Computed values

crystal  symmetry  case  functional  remark  result  lab value
cobalt disilicide  I4/mcm  -  r2SCAN  -  volume 11.8 Å^3/atom  CoSi2 (Fm-3m): volume = 12.87 Å³/atom (diffraction)
V2W4C3N3  P3m1  on the lattice of Nb2W4C3N3  PET-OMat-S (machine-learned potential)  -  modulus of rigidity (Hill average) 166.8 GPa; VRH Young's modulus 409.7 GPa; elastic constant C11 509.6 GPa; elastic constant C12 128.4 GPa; elastic constant C13 98.86 GPa; elastic constant C33 592.1 GPa  -
barium tetragermanate  P321  biaxially strained by +1.6% in the (11-20) plane  r2SCAN  -  volume 13.6 Å^3/atom  unstrained BaGe4O9 (P3): volume = 13.17 Å³/atom (diffraction)
molybdenum diphosphide  Pa-3  -  MACE-MPA-0 (machine-learned potential)  without LO-TO splitting  highest-frequency Γ mode without LO–TO splitting 315 cm-1  -
Zr2HfLuN4  P2/m  -  r2SCAN  -  softest optical mode frequency at q = 0 (negative if unstable) 119.7 cm-1  -
BaKP  F-43m  biaxially strained by -2.4% in the (110) plane  HSE06  -  electron effective mass m* 0.27 m₀  -
AgGaS2  R-3m  +0.75% shear strain between [11-20] and [1-100]  PBEsol  doubtful  electron effective mass m* 0.30 m₀  -
GaBiTeO6  P312  -  PBEsol  -  incompressibility 145 GPa  -
Mg2KAlTe4  I-42m  -  rSCAN  doubtful  hole conductivity effective mass (directional harmonic mean) 1.746 m₀  -
Co2VTa  P21/m  8 GPa  PBEsol  -  DOS within ~0.2 eV of EF 0.793 states/eV per atom  -
In2CuAuO2Se2  P-4m2  -  HSE06  -  computed band gap Eg 0.00 eV  -
PbCaK2I6  Fm-3m  at the lattice parameters of K2CaPbBr6  LDA  -  electron effective mass m* 0.34 m₀  -
Ga2Rh2La  P4/nmm  -  PET-OMat-S (machine-learned potential)  -  incompressibility 111 GPa  -
SeO2  Pmc21  -0.75% biaxial strain in the (100) plane  PBE0  -  energy at which optical absorption first reaches 10 per micrometre 6.310 eV; reflectance R at λ = 589 nm 10.72 %; real refractive index (589 nm) 1.974; absorption index k at 589 nm 0.000; real refractive index (193 nm) 3.159; absorption index k at 193 nm 0.337  unstrained SeO2 (P42/mbc): refractive index = 1.76 (at 589 nm)
alpha′-gallium sesquisulfide  Cc  +1.12% [001]/[010] shear strain  HSE06  -  computed band gap Eg 3.00 eV  unstrained Ga2S3 (monoclinic, Cc): band gap = 3.05 eV (single crystal, 300 K, thermoreflectance)
Ag2TeCl6  R-3  ordering with R-3 symmetry, 33% of pairs unlike  r2SCAN+D3(BJ)  -  heat of formation -0.68 eV/atom  -
Ga6N3PAs2  P3m1  -  PET-OMAD-S (machine-learned potential)  -  elastic constant C44 42.43 GPa; Poisson's ratio (Voigt–Reuss–Hill average) 0.309; Vickers hardness (empirical model) 6.491 GPa; longitudinal sound speed in the polycrystalline material 5.332 km/s; polycrystalline transverse sound velocity 2.801 km/s; θD from elastic constants 368.6 K  -
Y2Ni4AlGe3  P-4m2  -1.5% uniaxial strain along [100]  HISS  -  computed band gap Eg 0.00 eV  -
Y4H11F  Cm  -  PET-MAD-S 1.6 (machine-learned potential)  -  heat of formation -0.98 eV/atom  -
AlInZn3Se6  R3  +3% (0001) biaxial strain, out-of-plane dimension fixed  r2SCAN+D3(BJ)  -  electron effective mass m* 0.16 m₀  -
Hf4CO  I41md  -  HSE06  -  DOS within ~0.4 eV of EF 0.313 states/eV per atom  -
SnFe7  I4/mmm  -  r2SCAN  -  net magnetic moment μ 2.29 Bohr magnetons per atom  -
Pd2Ba2SeS3  Ima2  -  HSE06  -  heat of formation -1.43 eV/atom  -
Sn3Sr4O10  I4/mmm  biaxially strained by +2.4% in the (100) plane  MACE-MPA-0 (machine-learned potential)  -  volume 15.0 Å^3/atom  -
Mg3CdZn3O7  R3m  -2.4% biaxial strain in the (0001) plane  r2SCAN  -  electron effective mass m* 0.34 m₀  -
SnGa2MgN4  Pmm2  -  HSE06  -  computed band gap Eg 1.76 eV  -
CoCa8  Fm-3m  -  vdW-DF-C09  doubtful  DOS within ~0.2 eV of EF 0.681 states/eV per atom  -
alpha-V2O5  Pmmn  +2.25% shear strain between [010] and [001]  r2SCAN  -  energy relative to the unstrained structure 0.795 meV atom⁻¹; shearing stress 0.900 GPa  -
Sb2S7  P-1  -  SG4  doubtful: it includes the strain energy of another functional's geometry  heat of formation 0.05 eV/atom  -
Hg6S4SeTe  Cm  -  Stillinger-Weber (force field)  -  modulus of rigidity (Hill average) 20.60 GPa; VRH Young's modulus 55.44 GPa; Poisson's ratio (Voigt–Reuss–Hill average) 0.346; longitudinal sound speed in the polycrystalline material 3.321 km/s; polycrystalline transverse sound velocity 1.612 km/s; θD from elastic constants 180.1 K  -
Ni7Cr  Fm-3m  -  PBEsol  -  DOS within ~0.2 eV of EF 1.685 states/eV per atom; spin polarisation near the Fermi level -19.82 %; highest spin magnetic moment among all atomic sites 1.852 μB  -
TiZrSr2O6  P4/mmm  -  TM  -  volume 13.2 Å^3/atom  -